YLiOTe in P3m1, #156 / GGA-PBE / enthalpy of formation: -1.88 eV/atom
WNi in P4/mmm, #123, -1.6% biaxial strain in the (001) plane / CHGNet 0.3.0 (machine-learned potential) / volume: 13.1 A^3/atom
In4TeSeS2 in Pm / MACE-MPA-0 (machine-learned potential) (remark: doubtful: it relaxed to a cell whose proportions differ from the given one's by over 8%) / volume: 28.8 A^3/atom
InSc2N3 in P-3m1, #164 / GGA-PBE / frequency of the lowest Γ-point optical mode (negative values denote imaginary frequencies): 112.2 cm-1
CsBiO3 in Pm-3m, #221 / PW91 (remark: without LO-TO splitting) / highest Γ-point phonon frequency: 363 cm-1
δ-MoN in P63mc, #186 / rev-vdW-DF2 / volume: 10.0 A^3/atom [lab value: volume 10.01 Å³/atom (diffraction)]
MgGeO3 in Cm, #8 / r²SCAN / electron band mass: 0.28 m_e
Ba2LaFe3O9 in P-3m1, #164 / SCAN / total magnetic moment per atom: 0.78 μB/atom
Al4C2Sn in R3m, #160 / PET-OMAD-S (machine-learned potential) (remark: doubtful: it includes the strain energy of another functional's geometry) / enthalpy of formation: 0.11 eV/atom
Mo4SSeTe6, sheet / GGA-PBEsol / density of electronic states g(E) within roughly 0.2 eV on either side of the Fermi level: 0.328 states/eV per atom
Cs3Cl2Br in Immm, #71 / GGA-PBEsol / low-frequency dielectric constant: 6.1
Mg4SnGeSi2N8 in P1, +0.75% uniaxial strain along [100] / PET-OMAD-S (machine-learned potential) / energy relative to the unstrained structure: 0.402 meV/atom / uniaxial stress (tension positive): 1.516 GPa
Mg4TeSeS2 in Cm, #8 / r²SCAN / enthalpy of formation: -1.42 eV/atom
CaZn9Co2 in P6/mmm, #191 / PET-OMat-S (machine-learned potential) (remark: doubtful: it relaxed to a cell whose proportions differ from the given one's by over 8%) / G_VRH: 23.84 GPa / polycrystalline Young's modulus (Hill): 62.07 GPa / c11: 128.2 GPa / c12: 61.18 GPa / c13: 50.91 GPa / c33: 39.44 GPa
ZnGeO2 in C2/m, #12, at 1.5 GPa / HSE06@PBE / calculated E_gap: 2.48 eV
MnFeCo2 in P4mm, -1% uniaxial strain along [100] / WC (remark: doubtful) / volume: 10.4 A^3/atom
A15 Nb3Pt, +2% biaxial strain in the (001) plane / PET-OMat-S (machine-learned potential) / volume: 18.1 A^3/atom [lab value: unstrained Nb3Pt (Pm-3n): volume 17.16 Å³/atom (diffraction)]
Cs2HfI6 in Fm-3m / GGA-PBEsol (remark: doubtful) / electron band mass: 0.94 m_e
GaCdInO4 in R3m, at 7.5 GPa / HSE06+D3(BJ)-ATM / calculated E_gap: 2.41 eV
NbVP2 in Imm2, #44, -4.5% biaxial strain in the (001) plane, other dimensions held / GGA-PBEsol / density of electronic states g(E) within roughly 0.2 eV on either side of the Fermi level: 0.261 states/eV per atom / ⟨vF⟩: 2.862 10⁵ m/s
Ta2MoGeSi5 in Cm, #8 / GGA-PBEsol / enthalpy of formation: -0.48 eV/atom
ZrO2 in Pbcn / LDA+U (remark: doubtful: it relaxed to a cell whose proportions differ from the given one's by over 8%) / volume: 10.9 A^3/atom [lab value: ZrO2 (P21/c): volume 11.88 Å³/atom (diffraction)]
CdCl2-type CoCl2 in R-3m, #166 / rev-vdW-DF2 / a-axis length: 3.477 Å / lattice parameter c: 17.14 Å / density: 3.604 g cm⁻³ / mean nearest-neighbour distance: 2.415 Å / shortest Cl–neighbor distance in the first coordination shell: 2.415 Å / maximum first-shell Cl–neighbour separation r_max: 2.415 Å [lab value: a = 3.544 Å (CdCl2 type), density 3.37 g/cm³ (298 K)]
CrNiAs in P-62m, #189 / GGA-PBE / a-axis length: 6.216 Å / lattice parameter c: 3.623 Å / density: 7.627 g cm⁻³ / mean nearest-neighbour distance: 2.412 Å / shortest Cr–neighbor distance in the first coordination shell: 2.514 Å / maximum first-shell Cr–neighbour separation r_max: 2.851 Å [lab value: a = 6.102, c = 3.654 Å (diffraction)]